Simulation summary

monoclinic Ta5W11 (Pm) by r²SCAN+rVV10 => elongation of the Wulff shape 1, flatness of the equilibrium crystal shape 1, average surface energy of the equilibrium crystal shape 3.785 J m⁻², formation energy of a 5-nanometer particle 0.394 eV/atom, equilibrium morphology sphericity 0.96
orthorhombic LuWN2 (Pnma) by DFT-r2SCAN => ΔHf -1.27 eV/atom
(111)-oriented triclinic Bi8In4Nb3ReO28 surface (P1) by DFT-r2SCAN => surface energy 0.83 J m⁻²
(110)-oriented cubic HfTiRu2 surface (Fm-3m), slab: large by DFT-r2SCAN => r²SCAN adsorption energy of F -2.195 eV
monoclinic Sc3In2Se6 (C2/m) by r²SCAN+rVV10 => cell volume per atom 25.2 Å^3/atom
Cs3(O2)2 (P-1) by r²SCAN+rVV10 => ΔHf -1.12 eV/atom
(100)-oriented hollandite KCr4O8 surface by DFT-r2SCAN => E_vac − EF 4.23 eV
Mg3MoO6 (R3), interstitial N by DFT-r2SCAN => binding energy for single-N insertion -4.04 eV, relaxation volume of one N interstitial 10.6 Å³, net cell magnetic moment change ΔM for one added N atom 1 μ_B
chalcopyrite copper gallium ditelluride (I-42d) by r²SCAN with spin-orbit coupling => overall single-axis fraction of the VBM spin texture (r2SCAN) 50 %, conduction-band-edge spin splitting calculated with r²SCAN 0.000 meV, coefficient of the k-linear term in the conduction-band-edge spin splitting calculated with r2SCAN 0.03 eV Å, Rashba contribution to the spin texture at the conduction band edge (r2SCAN) 0.00 %, valley splitting at the valence band maximum (r2SCAN) 0.000 meV
Zn4TeSe3 (I-42m), (110) surface, against: ZnSe by band alignment (HSE06, as a correction to r²SCAN+rVV10) => HSE06 CBO vs. ZnSe 0.01 eV, HSE06 valence band offset (hole barrier) from ZnSe -0.19 eV, lower of the HSE06 electron and hole injection barriers from ZnSe -0.19 eV
monoclinic Li3LuCl6 (C2) by an estimate of Ce³⁺'s light (r²SCAN+U ΔSCF and a learned potential's force constants, scaled to measurement) => predicted energy of the 5d–4f luminescence of Ce³⁺ 3.47 eV
(101)-oriented tetragonal Ga4GeSb2Te surface (I-42m) by DFT-r2SCAN => surface energy 0.64 J m⁻²
orthorhombic Ge2ON2 (Cmc2_1) by DFT-r2SCAN => cell volume per atom 13.8 Å^3/atom; vs lab value: volume 13.68 Å³/atom (diffraction)
orthorhombic LiGaS2 (lithium gallium disulfide) (Pna2_1) by r²SCAN+rVV10 => crystallographic density Dx 2.95 g cm⁻³, formation energy with respect to competing phases -97 meV atom⁻¹, atomization energy per atom 3.89 eV/atom; vs lab value: density 2.94 g/cm³ (calculated X-ray density)
(11-22)-oriented trigonal Ti6ON surface (P-31c) by RPBE => H adsorption energy (RPBE) -1.24 eV
Ba7Fe7F34 (C2/m) by DFT-HSE06 => theoretical band gap 0.70 eV
Zr2Pd3Cu (P4mm) by DFT-r2SCAN => ΔHf -0.67 eV/atom
CoCu47Sn16 (Cm) by DFT-PBEsol => ΔHf -0.01 eV/atom
(112)-oriented tetragonal Ag2BeSiS4 surface (I-4) by r²SCAN+rVV10 => surface energy 0.73 J m⁻²
triclinic NiGa7Si8O28 (P1) by PBE0 (remark: the magnetic order is undecided) => net magnetization 0.07 Bohr magnetons per atom
monoclinic Cu8In7CrSe8S8 (C2) by r²SCANh => net magnetization 0.09 Bohr magnetons per atom
alpha-Zr5Si4, dilute Pd impurity by DFT-r2SCAN => Pd solution enthalpy -0.03 eV, solution energy of Pd at the solubility limit 1.14 eV, volume change per Pd solute atom -8.5 Å³
(130)-oriented orthorhombic LaCu3Al2 surface (Cmmm) by DFT-r2SCAN => surface energy 1.45 J m⁻²
orthorhombic CrCo6Ga5 (Cmmm) by DFT-r2SCAN => cell volume per atom 11.7 Å^3/atom
(010)-oriented orthorhombic ZrMoMn surface (Imma) by DFT-r2SCAN => E_vac − EF 4.34 eV
cubic La6Mg22Al (Fm-3m) by DFT-r2SCAN => crystallographic density Dx 3.03 g cm⁻³, formation energy with respect to competing phases 49 meV atom⁻¹, atomization energy per atom 2.34 eV/atom, DOS(EF) 0.84 per eV per atom
triclinic Ca3CuFe12Ti16O48 (P1) by r²SCAN+U => cell volume per atom 10.4 Å^3/atom
monoclinic CoCr2Se4 (C2/m) by DFT-HSE06 => theoretical smallest direct gap 1.35 eV, theoretical energy gap including spin-orbit interaction 1.24 eV
orthorhombic Al4SiC4 (Pnma) by DFT-HSE06 => net magnetization 0.00 Bohr magnetons per atom
(001)-oriented orthorhombic Zr2Co3Ge4 surface (Cmce) by DFT-r2SCAN => E_vac − EF 4.20 eV
rhombohedral Nb3W5 (R-3m) by DFT-r2SCAN => net magnetization 0.00 Bohr magnetons per atom
tetragonal Ti2TaO6 (P4_2/mnm), neutral missing O atom (VO) by DFT-r2SCAN => total magnetic moment change ΔM upon vacancy formation 2 μ_B